Crystal	Symmetry	Case	Functional	Atomic volume [Å^3/atom]	experiment
Si$_{3}$Ge$_{5}$	P-43m	ε$_{biax}$ = +1% in the (001) plane	GFN1-xTB (tight binding)	24	-
MgZnHf2O6	R3	-	LDA	11	-
CdHgSSe	Pmm2	+2.4% biaxial strain in the (001) plane	MS2	28	-
rubidium fluoroborate (RbBF$_{4}$)	P4/mbm	-	PET-MAD-S 1.6 (machine-learned potential)	12	RbBF4 (Pnma): volume 15.61 Å³/atom (diffraction)